First-principles data

## Cu3In9Se14 [P1, no. 1]
HSE06 hybrid DFT results
calculated minimum direct energy gap: 1.63 eV
bandgap calculated with spin–orbit coupling (SOC): 1.55 eV

## Al4Rh2O9 [C2/m, no. 12]
HSE06 hybrid DFT results
calculated minimum direct energy gap: 3.62 eV
bandgap calculated with spin–orbit coupling (SOC): 3.62 eV
mass density: 5.02 g/cm³
energy relative to competing phases: 64 meV atom⁻¹

## Bi2O3 [R-3c, no. 167]
r²SCANh results
calculated minimum direct energy gap: 3.78 eV
mass density: 9.62 g/cm³
experiment: Bi2O3 (α, P21/c): density 9.2 g/cm³ (directly measured density); Bi2O3 (β, tetragonal, P-421c): band gap 2.58 eV

## B4O3N2 [Fmm2, no. 42]
HSE06 hybrid DFT results
calculated minimum direct energy gap: 6.60 eV

## LiLuO2 [R-3m, no. 166]
HSE06 hybrid DFT results
calculated minimum direct energy gap: 6.31 eV
bandgap calculated with spin–orbit coupling (SOC): 6.07 eV
mass density: 7.66 g/cm³
energy relative to competing phases: 89 meV atom⁻¹

## Mg3Mn5O4(BO3)4 [P1, no. 1]
r²SCAN+U results
calculated minimum direct energy gap: 1.11 eV

## Li2CaGe2Te4 [R-3m]
HSE06 hybrid DFT results
calculated minimum direct energy gap: 2.09 eV
bandgap calculated with spin–orbit coupling (SOC): 1.91 eV

## P2S3 [Pnn2, no. 34]
HSE06 hybrid DFT results
calculated minimum direct energy gap: 2.84 eV

## Cs2SnSi3As6 [C2/c]
HSE06 hybrid DFT results
calculated minimum direct energy gap: 1.36 eV

## MgBe2Ta6O11 [P-3m1, no. 164]
HSE06 hybrid DFT results
calculated minimum direct energy gap: 1.56 eV

## chalcopyrite CuBSe2
HSE06 hybrid DFT results
calculated minimum direct energy gap: 2.39 eV
bandgap calculated with spin–orbit coupling (SOC): 2.35 eV

## HgTe6 [C2]
HSE06 hybrid DFT results
calculated minimum direct energy gap: 1.23 eV

## Ba6Gd2Te3O18 [R-3m, no. 166]
HSE06 hybrid DFT results
calculated minimum direct energy gap: 4.66 eV

## CuGaTeSe [Cc, no. 9]
HSE06 hybrid DFT results
calculated minimum direct energy gap: 1.36 eV
experiment: CuGaTeSe (I-42d): band gap 1.5 eV (film, optical transmittance and reflectance)

## Te7S2 [C2, no. 5]
HSE06 hybrid DFT results
calculated minimum direct energy gap: 1.10 eV

## Li7V2O6F3 [Cmcm]
r²SCAN+U results
calculated minimum direct energy gap: 1.29 eV

## GeO2 [Pn-3m, no. 224]
B3LYP results
calculated minimum direct energy gap: 3.47 eV
mass density: 5.28 g/cm³
energy relative to competing phases: 367 meV atom⁻¹
experiment: GeO2 (phase not stated): density 4.25 g/cm³; GeO2 (rutile, P42/mnm): band gap 4.6 eV (single crystal, spectroscopic ellipsometry)

## PdHfO4 [Imma, no. 74]
HSE06 hybrid DFT results
calculated minimum direct energy gap: 2.57 eV

## NiPt(CN)6 [Fm-3m, no. 225]
HSE06 hybrid DFT results
calculated minimum direct energy gap: 6.13 eV

## BaMg2Si2O7 [C2/c, no. 15]
HSE06 hybrid DFT results
calculated minimum direct energy gap: 6.57 eV

## AgZnAuSiTe4 [I-4, no. 82]
HSE06 hybrid DFT results
calculated minimum direct energy gap: 1.16 eV

## ZnGaON [R3m, no. 160]
r2SCAN meta-GGA results
calculated minimum direct energy gap: 1.56 eV

## thortveitite (Sc2Si2O7) [C2/m, no. 12]
HSE06 hybrid DFT results
calculated minimum direct energy gap: 6.58 eV

## FeThTe [F-43m, no. 216]
r2SCAN meta-GGA results
calculated minimum direct energy gap: 0.41 eV